Simulation summary

## Cd7Sn (space group P4/mmm)
LDA results
formation energy: 0.0 eV/atom

## In3P2As (space group P3m1)
PBEsol results
formation energy: -0.2 eV/atom

## ZrSnO4, atomically thin sheet
PBE results
formation energy: -2.3 eV/atom

## Al4B2N3Sb3 (space group P3m1)
rev-vdW-DF2 results
formation energy: -0.3 eV/atom

## Sr2AlFeO6 (space group P4/mmm)
r2SCAN results
remark: doubtful: it includes the strain energy of another functional's geometry
formation energy: -2.6 eV/atom

## ordered Sc0.4Ga0.4Al0.2N (space group C2/m)
MACE-MPA-0+D3(BJ) (machine-learned potential) results
formation energy: -1.1 eV/atom

## LiNbO3-type zinc tin trioxide
PBEsol results
formation energy: -1.6 eV/atom

## ZrTaNb5N7 (space group Cm)
PBEsol results
formation energy: -1.3 eV/atom

## LaYRh6Sn4 (space group P6/mmm)
rev-vdW-DF2 results
formation energy: -0.4 eV/atom

## Ni2Pt2GeSi3 (space group Pm)
rSCAN results
remark: doubtful: it includes the strain energy of another functional's geometry
formation energy: -0.5 eV/atom

## SbNi2AlO6 (space group R3)
PBE results
formation energy: -1.5 eV/atom

## La5In3 (space group P63/mcm)
PET-OMAD-S (machine-learned potential) results
remark: doubtful: it relaxed to a cell whose proportions differ from the given one's by over 8%
formation energy: -0.4 eV/atom

## wurtzite cadmium(II) telluride
PBE results
formation energy: -0.5 eV/atom
measured: CdTe (F-43m): formation enthalpy -101 kJ/mol (at 298 K, by metal solution calorimetry)

## CdZn2Te3 (space group P63mc)
MACE-MPA-0 (machine-learned potential) results
formation energy: -0.5 eV/atom

## Fe3Co3Pb2C2 (space group Pmmm)
PBEsol results
formation energy: 0.2 eV/atom

## Cs2PtCl3I3 (space group R3m)
r2SCAN results
remark: doubtful: it includes the strain energy of another functional's geometry
formation energy: -1.3 eV/atom

## CdHgZnSe3 (space group P3m1)
PET-OMat-S (machine-learned potential) results
formation energy: -0.5 eV/atom

## ordered PbTi0.5Zr0.5O3 (space group I4mm)
r2SCAN results
remark: doubtful: it includes the strain energy of another functional's geometry
formation energy: -2.7 eV/atom

## PdCuSn2 (space group P-3m1)
SevenNet-0 (machine-learned potential) results
formation energy: -0.3 eV/atom

## ordered Sn0.5Ge0.5Pb3 (space group Amm2)
PBE results
remark: doubtful: it includes the strain energy of another functional's geometry
formation energy: 0.1 eV/atom

## FeCoB2 (space group I-4m2)
AM05 results
remark: doubtful: it includes the strain energy of another functional's geometry
formation energy: -0.5 eV/atom

## CoPt3Si8 (space group R-3m)
BLYP results
remark: doubtful: it includes the strain energy of another functional's geometry
formation energy: -0.2 eV/atom

## ordered In0.5Ga0.5Se0.5Te0.5 (space group P-6m2)
PBE+D3(BJ) results
formation energy: -0.4 eV/atom

## ordered NbW0.5Mo0.5Se4 (space group Pmm2)
LDA results
remark: doubtful: it includes the strain energy of another functional's geometry
formation energy: -0.8 eV/atom